r2SCAN meta-GGA predicts that the (10-10) surface of YAuSi in P-62m (12.0 Å film) has an electronic DOS in a window of about ±0.2 eV centered on the Fermi energy of 0.278 states/eV per atom.

LC-ωPBE predicts that Hf3ZrMn4Rh4Ge4 in P-43m (remark: doubtful: it includes the strain energy of another functional's geometry) has a mixing energy relative to ZrMnRhGe and HfMnRhGe in the F-43m structure of -0.332 meV atom⁻¹.

vdW-DF3-opt2 gives the (110) facet of NbRhCuIn intermetallic in F-43m (t_film = 4.4 Å) a work function of 4.6 eV.

OFR2 predicts that Sb substituting for Te in MgHgSeTe in Pmm2 (1 in 8) has a computed maximum gap around the Fermi energy of 0.433 eV and a computed occupied-unoccupied gap of 0.000 eV.

r2SCAN meta-GGA predicts that the (100) facet of In4GaP4Sb in Imm2 (t_film = 4.2 Å) has a mean nearest-neighbour distance of 2.466 Å, a film thickness (nucleus to nucleus) of 4.678 Å and a min. internuclear distance of 2.283 Å.

MACE-MPA-0 (machine-learned potential) predicts that the (11-20) facet of strontium tantalum oxide (SrTa2O6) in P-31m (t_film = 7.9 Å) has a surface energy γ of 0.9 J m-2.

HSE06+D3(BJ) gives In6TeS2Se3 in P3m1 a computed maximum gap around the Fermi energy of 1.088 eV and a computed occupied-unoccupied gap of 1.088 eV.

AM05 predicts that ZrGeO4 in I41/a has a computed maximum gap around the Fermi energy of 3.965 eV and a computed occupied-unoccupied gap of 3.965 eV.

mBEEF predicts that the (110) facet of hafnium platinum indium antimonide (Hf2Pt2InSb) in I-42d (t_film = 8.9 Å) (remark: doubtful: it includes the strain energy of another functional's geometry) has a surface energy γ of 1.8 J m-2.

MACE-MPA-0 (machine-learned potential) predicts that InGa2B2Sb5 in R3m has a bulk elastic modulus of 54 GPa.

r2SCAN meta-GGA predicts that Bi substituting for Si in Ge3Si3N8 in P-6 (1 in 6) has a computed occupied-unoccupied gap of 0.000 eV.

r2SCAN meta-GGA gives the (100) facet of FePt3Ga intermetallic in C2/c (t_film = 6.5 Å) a work function of 5.0 eV.

HSE06 hybrid DFT predicts that the (001) facet of Au2Ga5 intermetallic in C2/c (t_film = 12.3 Å) has a work function of 4.3 eV.

r2SCAN+rVV10 predicts that a Te_Mg center (site 2 of 2) in beta-MgMoO4 (sublattice concentration 1/8) has a computed maximum gap around the Fermi energy of 2.752 eV and a computed occupied-unoccupied gap of 0.565 eV. In experiments on undoped MgMoO4 (C2/m), the band gap is 4.97 eV (single crystal, optical absorption edge).

SOGGA11 gives Zr4CN3 in P4/mmm an electronic DOS in a window of about ±0.4 eV centered on the Fermi energy of 0.291 states/eV per atom.

DFT (PBEsol) gives MgLa3Zn4 intermetallic in R-3m a bulk elastic modulus of 52 GPa.